Experiment gives Fe1 O3 Pb1 (charge-ordered orthorhombic perovskite superstructure, Cmcm) an ordered moment of 3.8 μB (for Fe, 2 K, neutron powder diffraction). Within optB88-vdW, Fe1 O3 Pb1 (space group Pm-3m) is found to have a mean density of states in a window of roughly ±0.2 eV centred on E<sub>F</sub> of 0.293 states/eV per atom, a near-E<sub>F</sub> spin polarization of -12.91 % and a maximum spin magnetic moment on a single atom of 2.774 Bohr magnetons.
Mg2 Pt3 Zn3 (space group Amm2) was studied in PET-MAD-S 1.6 (machine-learned potential), where its softest optical mode frequency at q = 0 (negative if unstable) equals 63.39 cm⁻¹.
When Ag3 Sn1 (Pmmn) is measured, the volume is 18.49 Å³/atom (diffraction). Within r2SCAN+rVV10, Ag3 Sn1 (space group I4/mmm) is found to have a cell volume per atom of 18.5 Å^3/atom.
InGaTe3 (space group Cmc21) (+4.5% uniaxial strain along [100]) was studied in LDA, where its cell volume per atom equals 31.1 Å^3/atom.
Ga4 N1 P2 Sb1 (space group P3m1) was studied in MACE-MPA-0 (machine-learned potential), where its softest optical mode frequency at q = 0 (negative if unstable) equals 41.16 cm⁻¹.
Rh1 Te1 Y1 (space group F-43m) was studied in PBEsol+DMFT, where its maximum dynamically screened moment of a d shell in the paramagnetic state equals 0.000 Bohr magnetons and its largest instantaneous d-shell magnetic moment equals 1.094 Bohr magnetons.
Fe1 Mn4 (space group I4/m) (in the unit cell of FeNi<sub>4</sub>) was studied in PBEsol, where its mean density of states in a window of roughly ±0.2 eV centred on E<sub>F</sub> equals 1.570 states/eV per atom, its near-E<sub>F</sub> spin polarization equals 0.03 % and its maximum spin magnetic moment on a single atom equals 0.565 Bohr magnetons.
Within LDA, F6 Ga1 V1 (space group R-3) (+2.25% biaxial strain in (0001), no Poisson relaxation) (remark: doubtful: it relaxed to a cell whose proportions differ from the given one's by over 8%) is found to have a calculated band gap of 0.00 eV.
Within PET-OMat-S (machine-learned potential), Al3 As2 Ga3 P4 (space group P3m1) is found to have a bulk modulus B<sub>0</sub> of 73 GPa.
Ag2 O4 Si1 Zn1 (space group Pc) (-1.5% biaxial strain parallel to (001)) was studied in PBEsol (remark: without LO-TO splitting), where its maximum zone-center phonon frequency (no LO-TO splitting) equals 906 cm⁻¹.
Within SevenNet-l3i5 (machine-learned potential), Cu1 Sn1 Ti2 (space group P4/mmm) is found to have a bulk modulus B<sub>0</sub> of 113 GPa.
Within PBEsol, Mg1 Sr4 Te5 (space group I4/mmm) (remark: without LO-TO splitting) is found to have a maximum zone-center phonon frequency (no LO-TO splitting) of 191 cm⁻¹.
Nb1 Sc1 Sn1 (space group P4/nmm) (in the unit cell of ScNbGe) was studied in PBEsol+DMFT, where its calculated band gap equals 0.00 eV.
Within PBEsol, Al2 In2 N1 P3 (space group Amm2) (remark: without LO-TO splitting) is found to have a maximum zone-center phonon frequency (no LO-TO splitting) of 588 cm⁻¹.
Ni3AgN (space group Pm-3m) (+3% biaxial strain in the (001) plane) was studied in TM, where its net magnetic moment μ equals 0.17 μB/atom.
Within PBEsol, KSc2F7 (space group Cmmm) is found to have an ε<sub>s</sub> of 10.2.